Within DFT-LDA, Heusler TaNi₂Ga is found to have an average volume per atom of 12.5 Å3/atom. Experimentally, it has a volume of 13.05 Å³/atom (diffraction). alpha-Ga₂O₃ (at 12 GPa) was studied in DFT (PBE), where its average volume per atom equals 9.8 Å3/atom. Experiment gives Ga2O3 (C2/m) at ambient pressure a volume of 10.44 Å³/atom (273 K, diffraction). Within PET-OMAD-S (machine-learned potential), Ga₂Se₃ (space group R3̄c) is found to have an average volume per atom of 21.3 Å3/atom. When Ga2Se3 (Cc) is measured, the volume is 24.56 Å³/atom (diffraction). fluorite-type CoSi₂ (space group Fm3̄m) (-1% uniaxial strain along [001]) was studied in RPBE, where its average volume per atom equals 13.0 Å3/atom. Experimentally, unstrained CoSi2 (Fm-3m) has a volume of 12.87 Å³/atom (diffraction). CdSe (space group P63/mmc) was studied in DFT (PBEsol), where its average volume per atom equals 22.7 Å3/atom. In the lab, CdSe (P63mc) shows a volume of 28.05 Å³/atom (diffraction). ordered Ba₀.₅Sr₀.₅ (space group P4/mmm) was studied in PET-OMAD-S (machine-learned potential), where its average volume per atom equals 55.8 Å3/atom. Within optB88-vdW, Hf₂TaNbC₄ (space group P4/mmm) is found to have an average volume per atom of 11.7 Å3/atom. Within DFT (PBEsol), GaBAs₂ (space group R3m) (-1.5% uniaxial strain along [0001]) is found to have an average volume per atom of 18.0 Å3/atom. Within DFT (PBE), ScAu₂ (space group I4/mmm) is found to have an average volume per atom of 18.8 Å3/atom. CsCl-type LaCd (at 2 GPa) was studied in DFT (PBEsol), where its average volume per atom equals 27.7 Å3/atom. In experiments on LaCd (Pm-3m) at ambient pressure, the volume is 29.66 Å³/atom (diffraction). 3C-SiC (at 5 GPa) was studied in DFT (PBE), where its average volume per atom equals 10.4 Å3/atom. In experiments on SiC (F-43m) at ambient pressure, the volume is 10.35 Å³/atom (diffraction). MgZnTe2 (space group P-4m2) (+1% biaxial strain in the (001) plane) was studied in PBE+D3, where its average volume per atom equals 31.5 Å3/atom. TaW₂ (space group I4/mmm) was studied in DFT (PBEsol), where its average volume per atom equals 16.2 Å3/atom. cubic perovskite CsCdBr₃ (space group Pm3̄m) was studied in DFT (r2SCAN), where its average volume per atom equals 34.1 Å3/atom. Measurements on it find a volume of 30.28 Å³/atom (diffraction). LiPF₆ (space group R3̄) was studied in DFT (PBEsol) (remark: doubtful), where its average volume per atom equals 11.1 Å3/atom. Within DFT (PBE), cubic LaH₂ is found to have an average volume per atom of 15.1 Å3/atom. Experiment gives it a volume of 15.17 Å³/atom (diffraction).